Task: estimate the SevenNet-0 (machine-learned potential) result for ordered SrHf₀.₅Ti₀.₅O₃ (Amm2, orthorhombic) (initial space group Amm2).
Answer: bulk modulus 131 GPa

Task: estimate the r2SCAN meta-GGA result for CsCl-type HfRu (remark: doubtful).
Answer: bulk modulus 212 GPa

Q: What does DFT-LDA give for TaAlO₄ (I4̄m2, tetragonal)?
A: The bulk modulus is 201 GPa.

Task: estimate the GGA-PBEsol result for MoAs (I4₁md, tetragonal) (at the lattice parameters of NbAs).
Answer: bulk modulus 141 GPa

Task: estimate the SevenNet-l3i5 (machine-learned potential) result for ScInTe2H2 (Pmm2) (remark: doubtful: it relaxed to a cell whose proportions differ from the given one's by over 8%).
Answer: bulk modulus 49 GPa

Q: What does PET-OMat-S (machine-learned potential) give for SnGe2Si3N8 (Pm)?
A: The bulk modulus is 154 GPa.

Q: What does PET-OMat-S (machine-learned potential) give for PbGe9 (Imm2)?
A: The bulk modulus is 51 GPa.

In the lab, TiO2 (rutile, P42/mnm) shows a bulk modulus of 206 GPa.
Q: What does rigid-ion Morse (force field) give for TiO₂ (P3₂21, trigonal)?
A: The bulk modulus is 85 GPa.

Task: estimate the GGA-PBEsol result for HfSi₅N₈ (R3̄m, rhombohedral).
Answer: bulk modulus 269 GPa

Q: What does PET-MAD-S 1.6 (machine-learned potential) give for Pb₂GeGa₅ (P3m1, trigonal)?
A: The bulk modulus is 49 GPa.

Task: estimate the GGA-PBEsol result for AlIn₂N₃ (P3m1, trigonal).
Answer: bulk modulus 152 GPa

Q: What does Stillinger-Weber (force field) give for Cd2HgZn3Te6 (P3m1)?
A: The bulk modulus is 48 GPa.

Task: estimate the MACE-MPA-0 (machine-learned potential) result for Ti5C2N3 (I4/mmm).
Answer: bulk modulus 266 GPa

Experimentally, Ag (Fm-3m) has a bulk modulus of 100 GPa (approximate value).
Task: estimate the WC result for face-centered cubic Ag.
Answer: bulk modulus 121 GPa

Task: estimate the GFN1-xTB (tight binding) result for InAuAl2P4 (Pmm2).
Answer: bulk modulus 74 GPa

Q: What does PBE+rVV10L give for β-MgCl2 (P-3m1)?
A: The bulk modulus is 17 GPa.

Q: What does GGA-PBEsol give for KCsHCl (P4mm, tetragonal)?
A: The bulk modulus is 13 GPa.

Measurements on NaF (Fm-3m) find a bulk modulus of 48.5 GPa (single crystal, 300 K, from measured single-crystal elastic constants).
Q: What does PET-MAD-S 1.6 (machine-learned potential) give for NaF (F4̄3m, cubic)?
A: The bulk modulus is 37 GPa.

Q: What does SevenNet-l3i5 (machine-learned potential) give for ordered In₀.₄Ga₀.₆P (R3m, rhombohedral)?
A: The bulk modulus is 61 GPa.

Q: What does Stillinger-Weber (force field) give for HgCd₂S₃ (Imm2, orthorhombic)?
A: The bulk modulus is 63 GPa.

As measured, TlI (Cmcm) has a bulk modulus of 17.1 GPa.
Task: estimate the rev-vdW-DF2 result for cubic TlI.
Answer: bulk modulus 21 GPa

Q: What does PET-MAD-S 1.6 (machine-learned potential) give for ordered Sn₀.₂Si₀.₈C (R3m, rhombohedral)?
A: The bulk modulus is 193 GPa.

When CsI (Pm-3m) is measured, the bulk modulus is 11.89 GPa (CsCl structure, ultrasonic).
Q: What does MS2 give for CsCl-type CsI?
A: The bulk modulus is 12 GPa.

Q: What does PET-OMat-S (machine-learned potential) give for Al₂PdGe₂ (P3̄m1, trigonal)?
A: The bulk modulus is 77 GPa.

Task: estimate the GGA-PBEsol result for Cu2InGaO4 (P2/m).
Answer: bulk modulus 148 GPa

Experiment gives ZrN (Fm-3m) a bulk modulus of 216 GPa (single crystal, from measured single-crystal elastic constants).
Task: estimate the GGA-PBEsol result for ZrN (P6₃/mmc, hexagonal).
Answer: bulk modulus 265 GPa

Task: estimate the Stillinger-Weber (force field) result for ordered Cd₀.₂Zn₀.₈S (I4̄m2, tetragonal).
Answer: bulk modulus 75 GPa

In the lab, AlAs (F-43m) shows a bulk modulus of 74 GPa (X-ray diffraction in a diamond anvil cell).
Q: What does r2SCAN meta-GGA give for SC16 AlAs?
A: The bulk modulus is 73 GPa.

Q: What does GGA-PBE give for Al₂NiRu (P4/mmm, tetragonal)?
A: The bulk modulus is 177 GPa.

Task: estimate the GGA-PBE result for Sn₃P₄ (P6₃/m, hexagonal).
Answer: bulk modulus 40 GPa

Task: estimate the rigid-ion Morse (force field) result for ordered SrZr₀.₅Ti₀.₅O₃ (P4/mmm, tetragonal).
Answer: bulk modulus 174 GPa

Task: estimate the CHGNet 0.3.0 (machine-learned potential) result for Mg3Cd (Pm-3m).
Answer: bulk modulus 35 GPa